{"formula": "tetragonal GaSc2YN4", "sg": "I-4m2, tetragonal", "xc": "PET-OMat-S+D3(BJ) (machine-learned potential)", "V/N [Å3/atom]": 11.8}
{"formula": "trigonal ZnCdSe2", "sg": "P3m1, trigonal", "xc": "AM05", "V/N [Å3/atom]": 25.9}
{"formula": "orthorhombic CdHgSSe", "sg": "Pmm2, orthorhombic", "xc": "PET-OMat-S (machine-learned potential)", "V/N [Å3/atom]": 28.4}
{"formula": "rhombohedral TaScC2", "sg": "R-3m, rhombohedral", "case": "biaxial ε∥ = +1.6%, (0001) plane", "xc": "PET-OMAD-S (machine-learned potential)", "V/N [Å3/atom]": 11.7}
{"formula": "BiIn3SeTe5", "sg": "Cm", "xc": "LDA", "V/N [Å3/atom]": 29.3}
{"formula": "NaAuSe", "sg": "P4/nmm", "xc": "PET-MAD-S 1.6 (machine-learned potential)", "V/N [Å3/atom]": 22.0}
{"formula": "antiperovskite Sc3BPb", "xc": "PBE", "V/N [Å3/atom]": 20.5, "experiment": "volume = 19.75 Å³/atom (diffraction)"}
{"formula": "PdO2", "sg": "P42/mnm", "xc": "CHGNet 0.3.0 (machine-learned potential)", "V/N [Å3/atom]": 11.3}
{"formula": "orthorhombic WHfO5", "sg": "Pmn21, orthorhombic", "xc": "r2SCAN", "V/N [Å3/atom]": 14.2}
{"formula": "rhombohedral AgCrSe2 (silver chromium diselenide)", "sg": "R3m, rhombohedral", "xc": "PBE", "V/N [Å3/atom]": 21.4, "experiment": "volume = 20.74 Å³/atom (300 K, diffraction)"}
{"formula": "monoclinic MnMgSe2", "sg": "Cm, monoclinic", "xc": "PET-OMat-S (machine-learned potential)", "V/N [Å3/atom]": 26.3}
{"formula": "trigonal Ga3InTeSe3", "sg": "P3m1, trigonal", "case": "under 6 GPa", "xc": "PBE+D3(BJ)", "V/N [Å3/atom]": 23.5}
{"formula": "rhombohedral NbTaAg2O6", "sg": "R3, rhombohedral", "xc": "MACE-MPA-0 (machine-learned potential)", "V/N [Å3/atom]": 12.7}
{"formula": "FeSi-type RuGe", "xc": "PBE", "V/N [Å3/atom]": 14.6}
{"formula": "tetragonal Li6O2ClBr", "sg": "P4/mmm, tetragonal", "case": "biaxial ε∥ = +2%, (001) plane", "xc": "MACE-MPA-0 (machine-learned potential)", "V/N [Å3/atom]": 12.7}
{"formula": "monoclinic SnTiS2Se2", "sg": "C2/m, monoclinic", "case": "uniaxial strain ε = +2% along [010]", "xc": "vdW-DF", "V/N [Å3/atom]": 26.3}
{"formula": "HfMoPt8", "sg": "P-1", "case": "-1.2% uniaxial strain along [001]", "xc": "PBEsol", "V/N [Å3/atom]": 15.3}
{"formula": "rhombohedral BaSnO3 (barium stannate)", "sg": "R-3c, rhombohedral", "xc": "PBEsol", "V/N [Å3/atom]": 14.0, "experiment": "BaSnO3 (Pm-3m): volume = 13.87 Å³/atom (diffraction)"}
{"formula": "orthorhombic Ni3CoSi8", "sg": "Pmmm, orthorhombic", "xc": "LDA", "V/N [Å3/atom]": 12.6}
{"formula": "monoclinic GeSiCSn", "sg": "Cm, monoclinic", "case": "under 10 GPa", "xc": "r2SCAN", "V/N [Å3/atom]": 16.3}
{"formula": "rhombohedral BiSbTe3", "sg": "R3m, rhombohedral", "case": "under 2 GPa", "xc": "PBEsol", "V/N [Å3/atom]": 30.3}
{"formula": "orthorhombic Sn4SrBa3O12", "sg": "Pmm2, orthorhombic", "case": "uniaxial strain ε = -2.4% along [100]", "xc": "rigid-ion Morse (force field)", "remark": "doubtful", "V/N [Å3/atom]": 13.7}
{"formula": "HgTe2I", "sg": "Pmma", "xc": "PBEsol", "V/N [Å3/atom]": 32.5}
{"formula": "Ga2PSb", "sg": "P-4m2", "xc": "r2SCAN", "V/N [Å3/atom]": 24.4}